Simulation summary

## alpha-Sn
MACE-MPA-0 (machine-learned potential) results
atomic volume: 35.8 A^3/atom
expt.: volume 34.19 Å³/atom (diffraction)

## Cr3Ru3P2 [Pm]
DFT-LDA results
atomic volume: 12.2 A^3/atom

## Ag2InGaS4 [Ama2]
MACE-MPA-0 (machine-learned potential) results
atomic volume: 23.9 A^3/atom

## monoclinic ordered NiGe$_{0.25}$Si$_{0.75}$ [Pm], +2% uniaxial strain along [010]
PW91 results
atomic volume: 12.7 A^3/atom

## rhombohedral AsCd$_{2}$Cl [R3m]
WC results
atomic volume: 27.8 A^3/atom

## HfMoN2 [P-6m2]
GGA-PBEsol results
atomic volume: 10.6 A^3/atom

## RuNi [P4/mmm], -1.5% uniaxial strain along [100]
DFT-LDA results
atomic volume: 11.6 A^3/atom

## monoclinic Co$_{3}$Ni$_{2}$Si$_{10}$ [C2/m], -2% uniaxial strain along [100]
r2SCAN meta-GGA results
atomic volume: 12.5 A^3/atom

## tetragonal Mg$_{2}$O$_{5}$Sn$_{3}$ [I-4m2]
PBE+D3(BJ) results
atomic volume: 16.8 A^3/atom

## trigonal Hf$_{3}$SSe$_{5}$ [P3m1]
r2SCAN+rVV10 results
atomic volume: 24.7 A^3/atom

## monoclinic ordered W$_{0.75}$Mo$_{0.25}$Ge$_{0.25}$Si$_{1.75}$ [Cm], +2.4% biaxial strain in the (001) plane
r2SCAN meta-GGA results
atomic volume: 14.1 A^3/atom

## Na3LiS4 [P3m1], +2% biaxial strain in the (0001) plane
PET-OMat-S (machine-learned potential) results
atomic volume: 21.9 A^3/atom